{"formula": "Cd7S4Te3", "sg": "R3m, No. 160", "xc": "PET-OMat-S (machine-learned potential)", "ΔEf [eV/atom]": -0.52}
{"formula": "W-Mo-Ru compound W3Mo3Ru2", "sg": "P-4m2, No. 115", "xc": "PET-OMat-S (machine-learned potential)", "frequency of the lowest Γ-point optical mode (negative values denote imaginary frequencies) [cm-1]": 80.80}
{"formula": "Sr4As2ClBr", "sg": "P2/m", "case": "+2% biaxial strain in the (100) plane", "xc": "r2SCAN meta-GGA", "remark": "without LO-TO splitting", "highest phonon wavenumber at q = 0 (without LO–TO splitting) [cm-1]": 172}
{"formula": "MgCdZn5S7", "sg": "R3m", "xc": "MACE-MPA-0 (machine-learned potential)", "c44 [GPa]": 19.45, "Poisson's ratio (Hill)": 0.329, "longitudinal wave speed cL in a polycrystal [km/s]": 5.051, "shear sound speed (polycrystalline) [km/s]": 2.550, "ΘD (elastic) [K]": 306.4}
{"formula": "lanthanum platinum silicide La2PtSi3", "sg": "Imm2, No. 44", "xc": "HSE06 hybrid DFT", "theoretical bandgap [eV]": 0.00}
{"formula": "LaTaN2Se", "sg": "P4mm, No. 99", "xc": "PET-OMat-S (machine-learned potential)", "bulk modulus [GPa]": 103}
{"formula": "2H-NbS2", "case": "biaxially strained by -1.2% in the (0001) plane", "xc": "LDA (VWN)+SOC", "density of electronic states g(E) within roughly 0.2 eV on either side of the Fermi level [states/eV per atom]": 0.867}
{"formula": "ZrTaTi2Ge2", "sg": "P4mm", "xc": "HSE06 hybrid DFT", "atomic volume [Å³/atom]": 17.0}
{"formula": "lanthanum gold zinc germanide LaAu2ZnGe", "sg": "I-4m2, No. 119", "xc": "r2SCAN meta-GGA", "ΔEf [eV/atom]": -0.62}
{"formula": "thallium sodium rhodium fluoride Tl2NaRhF6", "sg": "Fm-3m, No. 225", "xc": "HSE06@PBE", "theoretical Eg^dir [eV]": 3.965}
{"formula": "BaPdSiGe2", "sg": "I4mm, No. 107", "case": "biaxially strained by +3% in the (100) plane", "xc": "MACE-MPA-0 (machine-learned potential)", "frequency of the lowest Γ-point optical mode (negative values denote imaginary frequencies) [cm-1]": 78.87}
{"formula": "magnesium hafnium zirconium nitride Mg2HfZrN4", "sg": "P2/m, No. 10", "case": "+3.6% biaxial strain parallel to (010), zero out-of-plane strain", "xc": "MS1", "theoretical bandgap [eV]": 1.38}
{"formula": "Zr2AgCd", "sg": "P4/mmm", "case": "on the lattice of Zr2AgZn", "xc": "DFT (PBEsol)", "average band velocity magnitude at EF [10⁵ m/s]": 3.899}
{"formula": "La-Y-Bi compound La3YBi4", "sg": "Cmmm, No. 65", "xc": "PET-OMat-S (machine-learned potential)", "atomic volume [Å³/atom]": 35.7}
{"formula": "Ta-W-Ir compound TaWIr6", "sg": "P-6m2, No. 187", "xc": "PET-OMat-S (machine-learned potential)", "frequency of the lowest Γ-point optical mode (negative values denote imaginary frequencies) [cm-1]": 93.61}
{"formula": "magnesium sulfide MgS2", "sg": "Pa-3, No. 205", "xc": "DFT (PBEsol)", "remark": "without LO-TO splitting", "highest phonon wavenumber at q = 0 (without LO–TO splitting) [cm-1]": 490}
{"formula": "Co2NiSn3", "sg": "C2/m", "xc": "DFT (PBEsol)", "average first-shell bond length around the Sn site [Å]": 2.899}
{"formula": "Li-Ca-Ru-Ga compound LiCaRuGa3", "sg": "R3m, No. 160", "case": "biaxially strained by -1.5% in the (0001) plane", "xc": "PET-OMAD-S (machine-learned potential)", "frequency of the lowest Γ-point optical mode (negative values denote imaginary frequencies) [cm-1]": 101.2}
{"formula": "TiPtSSe3", "sg": "P3m1", "xc": "DFT-LDA", "ΔEf [eV/atom]": -0.82}
{"formula": "Al7P5Sb2", "sg": "R3m", "xc": "DFT (PBEsol)", "bulk modulus [GPa]": 73}
{"formula": "Ni-Al compound NiAl5", "sg": "P-3m1, No. 164", "xc": "OFR2", "density of electronic states g(E) within roughly 0.2 eV on either side of the Fermi level [states/eV per atom]": 0.387}
{"formula": "cobalt oxide CoO", "sg": "R3m, No. 160", "xc": "DFT (PBEsol)", "atomic volume [Å³/atom]": 10.6, "measured": "CoO (Fm-3m): volume = 9.71 Å³/atom (diffraction)"}
{"formula": "vanadium molybdenum nitride VMoN", "sg": "P31m, No. 157", "xc": "PET-OMat-S (machine-learned potential)", "atomic volume [Å³/atom]": 11.4}
{"formula": "Pt9Al2Sn", "sg": "P-3m1", "xc": "r2SCAN meta-GGA", "atomic volume [Å³/atom]": 15.2}